First-principles data

Calculations on Mg3PAs [Pmm2] (under biaxial strain of -3% in the (010) plane) with DFT-PBEsol (remark: doubtful) yield an orientationally averaged electronic relative permittivity ε_r,∞ of 8.122.
Calculations on KNO3 [R3m] with DFT (LDA) yield an orientationally averaged electronic relative permittivity ε_r,∞ of 2.173, a static refractive index n(0) averaged over directions of 1.474 and a Δn (n_e − n_o) of -0.204. Experiment gives KNO3 (Pnma) a refractive index of 1.335 (at 589 nm, lower of two listed indices). Experiment gives KNO3 (niter, Pnma) a size of the birefringence of 0.172 (single crystal, at 589 nm).
Calculations on Zn2SeTe [P-4m2] with DFT-PBE (remark: doubtful) yield an orientationally averaged electronic relative permittivity ε_r,∞ of 8.603.
With DFT (LDA), we obtain for TiO2-II [Pbcn] an orientationally averaged electronic relative permittivity ε_r,∞ of 7.531 and a static refractive index n(0) averaged over directions of 2.744. Measurements on TiO2 (anatase, I41/amd) find a refractive index of 2.54 (at 550 nm). Measurements on TiO2 (rutile, P42/mnm) find an electronic permittivity of 7.37 (weighted mean over directions).
Calculations on rutile GeO2 [P42/mnm] ([100], [001] shear strain component = +6.75%) with DFT-PBE yield an orientationally averaged electronic relative permittivity ε_r,∞ of 4.375 and a static refractive index n(0) averaged over directions of 2.092. In experiments on unstrained GeO2 (P42/mnm), the electronic permittivity is 4.1 (in the basal plane). In experiments on unstrained GeO2 (tetragonal, rutile, P42/mnm), the refractive index is 2.05.
With DFT-PBEsol, we obtain for tetragonal BaTiO3 [P4mm] (P = 4 GPa) an orientationally averaged electronic relative permittivity ε_r,∞ of 6.483 and a static refractive index n(0) averaged over directions of 2.546. When BaTiO3 (P4mm) at ambient pressure is measured, the refractive index is 2.4 (average index). When BaTiO3 (tetragonal perovskite, P4mm) at ambient pressure is measured, the electronic permittivity is 5.3 (single crystal, ellipsometry).
Calculations on anti-Ruddlesden-Popper Ca4Sb2O [I4/mmm] (under biaxial strain of -0.8% in the (001) plane) with DFT-PBEsol (remark: doubtful) yield an orientationally averaged electronic relative permittivity ε_r,∞ of 10.15 and a static refractive index n(0) averaged over directions of 3.186.
Calculations on B3 BeS (ε_[001] = -3%, uniaxial) with PBEsol+D3(BJ)-ATM yield an orientationally averaged electronic relative permittivity ε_r,∞ of 5.457, a static refractive index n(0) averaged over directions of 2.336 and a Δn (n_e − n_o) of -0.028.
With DFT-PBEsol, we obtain for CaMgGe [F-43m] (remark: doubtful) an orientationally averaged electronic relative permittivity ε_r,∞ of 13.37 and a static refractive index n(0) averaged over directions of 3.657.
With DFT-PBEsol, we obtain for CsAuO [Cmcm] an orientationally averaged electronic relative permittivity ε_r,∞ of 4.016 and a static refractive index n(0) averaged over directions of 2.004.
Calculations on SnGeO4 [Pnc2] with DFT-PBE (remark: doubtful) yield an orientationally averaged electronic relative permittivity ε_r,∞ of 5.029 and a static refractive index n(0) averaged over directions of 2.243.
With PBE+D3(BJ), we obtain for CdSnO2 [I4mm] (remark: doubtful) an orientationally averaged electronic relative permittivity ε_r,∞ of 6.079 and a static refractive index n(0) averaged over directions of 2.466.